formula & symmetry & case & method & remark & result & observed \\
\hline
N2 O1 Ta1 Y1 & Pmc21 & - & HISS+SOC & - & theoretical E_g^dir 3.569 eV & N2 O1 Ta1 Y1 (alloy, Pnma): band gap = 2.1 eV (diffuse reflectance) \\
alpha-PbO2-type GeO2 & Pbcn & +5.4% shear strain between [001] and [010] & HSE06 & - & theoretical E_g^dir 4.098 eV; strain energy E_s 11.56 meV atom⁻¹; shear stress component 7.513 GPa & unstrained GeO2 (rutile, P42/mnm): band gap = 4.68 eV \\
BSe (boron monoselenide) & R-3m & 0.5 GPa & HSE06+D3(BJ) & - & theoretical E_g^dir 3.897 eV & - \\
Al2 As1 Ga1 P2 & P3m1 & uniaxially strained by +1% along [11-20] & r2SCAN & - & theoretical E_g^dir 1.953 eV & - \\
ZrTi2S3Se3 & P3m1 & - & HSE06+D3(BJ) & - & theoretical E_g^dir 0.787 eV & - \\
AgCd2InSe2S2 & Fmm2 & on the lattice of NaCd2InSe2S2 & HSE06 & - & theoretical E_g^dir 1.354 eV & - \\
Bi1 Ru1 Ta1 & F-43m & lattice parameters set to TaRuSb values & HSE03 & - & theoretical E_g^dir 1.827 eV & - \\
H4 S3 Se1 Sr2 & Cm & uniaxially strained by -2% along [001] & evGW0@PBEsol & - & theoretical E_g^dir 5.442 eV & - \\
Ga1 N7 Sc6 & R-3 & - & evGW0@r2SCAN & - & theoretical E_g^dir 2.584 eV & - \\
cadmium silicon phosphide chalcopyrite & - & - & RS-DDH & - & theoretical E_g^dir 1.929 eV & smallest direct gap = 2.75 eV (chalcopyrite, 300 K, electroreflectance) \\
ZnSiN2 (zinc silicon nitride) & R-3m & - & DSH & - & theoretical E_g^dir 4.694 eV & - \\
Cl1 F2 K1 & P63/mmc & - & DD-r2SCANH & - & theoretical E_g^dir 8.750 eV & - \\
Cd2 Se3 Zn1 & P3m1 & uniaxially strained by -1% along [0001] & HSE06 & - & theoretical E_g^dir 1.616 eV; strain energy E_s 0.620 meV atom⁻¹; σ_uniaxial (tensile > 0) -0.730 GPa & unstrained Cd2 Se3 Zn1 (alloy, P63mc): band gap = 1.99 eV (295 K, photoluminescence) \\
O3 Sr2 Zn1 & Pnma & - & GW (G0W0@r2SCAN) & - & theoretical E_g^dir 4.468 eV & - \\
Ca1 Se1 Sn1 Te1 & Pmm2 & lattice parameters set to SrSnSeTe values & HSE06 & - & theoretical E_g^dir 0.987 eV & - \\
H (hydrogen) & I4/mmm & 1 GPa & r2SCAN+D3(BJ) & doubtful: two programs disagree under rVV10 & theoretical E_g^dir 9.546 eV & H2 (solid, P63/mmc) at ambient pressure: band gap = 15.0 eV (solid molecular hydrogen) \\
NaAlSe2 & I-42d & - & GW (G0W0@HSE06) & - & theoretical E_g^dir 4.637 eV & - \\
Be1 Cd2 Te4 Zn1 & R3m & +3% isotropic strain within the (0001) plane & HSE06 & - & theoretical E_g^dir 1.855 eV; strain energy E_s 13.16 meV atom⁻¹; mean in-plane stress σ_∥ (positive = tensile) 2.229 GPa & - \\
AuHg2BSe2S2 & Pmn21 & - & r2SCANh & - & theoretical E_g^dir 1.508 eV & - \\
ordered In0.6Ga0.4P0.8As0.2 & Imm2 & -1.5% isotropic strain within the (001) plane & r2SCAN & - & theoretical E_g^dir 1.019 eV & - \\
ordered SnW0.5Mo0.5S4 & P3m1 & - & HSEsol & - & theoretical E_g^dir 1.269 eV & - \\
SiSe2 & I-42d & +3.6% biaxial strain in the (001) plane & HSE06 & - & theoretical E_g^dir 3.603 eV & - \\
ordered PbSe0.5Te0.5 & P3m1 & 0.5 GPa & TASK & - & theoretical E_g^dir 1.809 eV & PbSe0.5Te0.5 (alloy, Fm-3m) at ambient pressure: band gap = 0.3 eV (300 K, optical gap) \\
ordered MgS0.8Te0.2 & I-4m2 & +2% (001) biaxial strain, out-of-plane dimension fixed & r2SCAN & - & theoretical E_g^dir 2.503 eV & - \\
K1 S1 Te1 Y1 & R3m & - & HISS & - & theoretical E_g^dir 3.311 eV & - \\
GaTaO4 (gallium tantalate) & F-43m & - & HSE06 & - & theoretical E_g^dir 6.390 eV & - \\
KBrCl2 & P63/mmc & - & LDA & - & theoretical E_g^dir 2.295 eV & - \\
Al1 Cu1 Hg2 Se4 & I-42m & - & HSE06 & - & theoretical E_g^dir 0.903 eV & - \\
Hf2TiS4Se2 & P3m1 & on the lattice of Hf2SnS4Se2 & vdW-DF-C09 & - & theoretical E_g^dir 0.335 eV & - \\
F2 Se1 Te1 Y2 & C2/m & +1% isotropic strain within the (010) plane & TM & - & theoretical E_g^dir 0.969 eV & - \\
Ca1 P2 Zn2 & P-3m1 & uniaxially strained by +4.5% along [11-20] & HSE06 & - & theoretical E_g^dir 1.569 eV & - \\
NaN3 & R-3m & started as R-3m & optPBE-vdW & - & theoretical E_g^dir 4.365 eV & - \\